Computed values

Task: estimate the PBEsol result for Cu2CoSnS4 (copper cobalt tin sulfide) in I-42m.
Answer: ΔEf -0.33 eV per atom

Task: estimate the vdW-DF3-opt2 result for tetragonal rubidium dihydrogen phosphate.
Answer: volume per atom 12.8 A^3/atom
Experiment gives RbH2PO4 (Fdd2) a volume of 13.04 Å³/atom (diffraction).

Task: estimate the vdW-DF2 result for cristobalite-type boron phosphate.
Answer: lattice parameter along the a axis 4.412 angstrom and length of lattice vector c 6.745 angstrom
In experiments on BPO4 (I-4), a = 4.334 Å (high-cristobalite type).

Q: What does r²SCAN+D4 give for Fe2P in P-62m?
A: The lattice parameter along the a axis is 5.768 angstrom and the length of lattice vector c is 3.392 angstrom.
Measurements on it find a = 5.865, c = 3.456 Å (Fe2P type).

Q: What does r²SCAN+rVV10 give for CaC2 (calcium carbide) in I4/mmm?
A: The energy of cohesion is 6.02 eV per atom.

Task: estimate the optB88-vdW result for SrO2 (strontium peroxide) in I4/mmm.
Answer: calculated band gap Eg 2.94 eV

Q: What does r²SCAN0 give for hambergite (Be2(BO3)(OH))?
A: The static k value is 4.5.

Q: What does HSEsol give for NbIr in P4/mmm?
A: The volume per atom is 15.3 A^3/atom.
Experiment gives NbIr (P4/mmm) a volume of 15.65 Å³/atom (diffraction).